When In2Ga3AlP6 (space group Cm, monoclinic) is calculated with PBE, the atomic volume is 22.7 Å³/atom. When ordered Ga0.2Al0.8As (space group Cm, monoclinic) (uniaxial strain ε = -2% along [001]) is calculated with PET-MAD-S 1.6+D3(BJ) (machine-learned potential), the atomic volume is 22.3 Å³/atom. We ran SevenNet-0 (machine-learned potential) on Ge6STe5 (space group P1, triclinic) (+1.5% equibiaxial strain in (001)) and found that its atomic volume is 28.5 Å³/atom. We ran AM05 on AgCuCl2 (space group P4/mmm, tetragonal) and found that its atomic volume is 18.7 Å³/atom. We ran rev-vdW-DF2 on GeTe (space group P63mc, hexagonal) and found that its atomic volume is 34.2 Å³/atom. Experimentally, GeTe (Fm-3m) has a volume of 27.27 Å³/atom (diffraction). When Ta2NbCN2 (space group Pm, monoclinic) is calculated with PBEsol, the atomic volume is 11.5 Å³/atom. We ran PBEsol on Ta2Nb3P5 (space group R-3m) and found that its atomic volume is 15.8 Å³/atom. When Mg5Co9P7 (space group P-6, hexagonal) is calculated with PBEsol, the atomic volume is 12.2 Å³/atom. We ran rev-vdW-DF2 on ordered NbW0.5Mo0.5S4 (space group P-6m2, hexagonal) (uniaxial strain ε = +1% along [11-20]) and found that its atomic volume is 18.7 Å³/atom. When ordered In0.2Ga0.8P0.2Sb0.8 (space group R3m, rhombohedral) (+2% equibiaxial strain in (10-10)) is calculated with PET-OMat-S (machine-learned potential), the atomic volume is 30.2 Å³/atom. When TaRuS4 (space group P21/c) (at 15 GPa) is calculated with CHGNet 0.3.0 (machine-learned potential), the atomic volume is 15.1 Å³/atom. When ordered Hf0.25Zr0.75S2 (space group P4/mmm, tetragonal) is calculated with PBEsol, the atomic volume is 19.6 Å³/atom.